Simulation summary

Q: What does RPBE give for hexagonal NbAl2 [P6/mmm] (remark: without LO-TO splitting)?
A: The top optical phonon is 376 cm-1.

Task: estimate the PBE result for orthorhombic Zn3CdO4 [Amm2] (+1% biaxial strain in the (001) plane, other dimensions held).
Answer: energy relative to the unstrained cell 1.775 meV/atom and mean in-plane stress, positive in tension 2.324 GPa

Q: What does HSE06@PBE give for monoclinic silicon dioxide [C2] (+1.5% biaxial strain in the (001) plane)?
A: The calculated band gap is 7.4 eV.
As measured, unstrained SiO2 (phase not stated) has a band gap of 9.0 eV (300 K).

Task: estimate the PBEsol result for SnPb5C4Ge2 [P3m1] (at 2 GPa).
Answer: lattice constant a 3.610 Å, lattice constant c 22.06 Å, density 8.990 g/cm³, mean distance to the nearest neighbour 2.387 Å, shortest distance from Ge to its first shell of neighbours 2.766 Å and longest distance from Ge to its first shell of neighbours 3.007 Å

Q: What does PBE+D3(BJ) give for ZrPtS4 [P2/m]?
A: The volume is 20 Å³/atom.

Q: What does PBEsol give for cubic CdCa3Rb4Cl12 [Im-3m] (-0.75% uniaxial strain along [001])?
A: The mean electron mass is 0.45 m_e.

Q: What does PBEsol give for 1T-palladium ditelluride (at 3 GPa)?
A: The change in volume is -3.878 %.

Q: What does r²SCAN give for δ-molybdenum mononitride [P63mc] (-1% uniaxial strain along [1-100]) (remark: doubtful: the cells may differ in a second way, such as a distortion that only some of them made, so their differences needn't come from the stated change)?
A: The density of states within about 0.4 eV of the Fermi level is 0.375 states/eV per atom, the energy relative to the unstrained cell is -1.847 meV/atom and the uniaxial stress, positive in tension is -6.341 GPa.

Q: What does PBE give for monoclinic Ni4CoSi10 [C2/m]?
A: The density of states within about 0.4 eV of the Fermi level is 0.238 states/eV per atom.

Task: estimate the GFN1-xTB (tight binding) result for rhombohedral Ge9Si [R3m] (+2.4% biaxial strain in the (0001) plane).
Answer: volume 25 Å³/atom

Q: What does PBEsol give for trigonal WHfN2 [P-3m1]?
A: The density of states within about 0.2 eV of the Fermi level is 0.219 states/eV per atom and the mean Fermi velocity is 4.111 10⁵ m/s.

Q: What does LDA give for TiNb4Ru5 [P4/mmm]?
A: The calculated band gap is 0.0 eV.

Q: What does PBE give for hexagonal lead sulphide [P63/mmc]?
A: The volume is 27 Å³/atom.
Experimentally, PbS (Fm-3m) has a volume of 25.86 Å³/atom (120 K, diffraction).

Q: What does PBE give for rhombohedral Al2InGa2N5 [R3m] (-2% biaxial strain in the (0001) plane)?
A: The volume is 10 Å³/atom.

Task: estimate the PBE result for monoclinic NiMo2TiSi4 [Pm] (-1% uniaxial strain along [100]).
Answer: volume 14 Å³/atom

Q: What does PBEsol give for SnSiO4 [P21]?
A: The mean distance from the Sn site to its 4 nearest neighbours is 2.013 Å.

Q: What does mBJ give for rhombohedral NiPt3Ti4Ge4 [R3m] (+3% biaxial strain in the (0001) plane)?
A: The hole mass (harmonic mean over directions) is 0.752 m_e.

Task: estimate the SevenNet-0 (machine-learned potential) result for zinc blende tin carbide [F-43m].
Answer: bulk modulus 157 GPa

Q: What does MACE-MPA-0 (machine-learned potential) give for tetragonal Ga6La [P4/nbm]?
A: The volume is 21 Å³/atom.

Task: estimate the PBEsol result for tetragonal CuPtV2Sc2 [P4/mmm].
Answer: volume 16 Å³/atom

Task: estimate the PBE+D3(BJ) result for monoclinic Sn2TiZrTe8 [P2/m].
Answer: volume 29 Å³/atom

Q: What does SevenNet-0 (machine-learned potential) give for tetragonal Al4AgMn [I4/mmm]?
A: The shear modulus (Hill average) is 32.72 GPa and the Young's modulus (Hill average) is 89.90 GPa.

Q: What does PBEsol give for hexagonal LaB2 [P6/mmm] (+1.5% biaxial strain in the (11-20) plane) (remark: without LO-TO splitting)?
A: The top optical phonon is 605 cm-1.

Q: What does PBE give for tetragonal Cd2EuNa [P4/mmm] (on the lattice of NaEuTl2) (remark: doubtful)?
A: The mean Fermi velocity is 3.377 10⁵ m/s and the spin polarisation near the Fermi level is 10.13 %.